Calculated properties

Crystal	Space group	Case	experimental value	Functional	Volume [Å³ per atom]
hexagonal HfMoN2	P-6	-	-	PET-OMAD-S (machine-learned potential)	11.4
Y2C electride	R-3m	+1.6% biaxial strain in the (0001) plane	unstrained Y2C (R-3m): volume 22.71 Å³/atom (diffraction)	HSE06	23.6
beta-BiAsO4	-	-	volume 12.58 Å³/atom (diffraction)	r2SCAN	12.7
orthorhombic Ga5BP6	Pmm2	-	-	PBEsol	18.5
rhombohedral ordered Cd0.6Zn0.4S	R3m	-	-	PBEsol	22.4
tetragonal TaVSn2	I4mm	external pressure of 2 GPa	-	r²SCAN+rVV10+SOC	20.2
orthorhombic MgO2	Cmcm	-	-	r2SCAN	10.2
ZnSe	P42/mnm	-	ZnSe (F-43m): volume 22.76 Å³/atom (diffraction)	AM05	23.8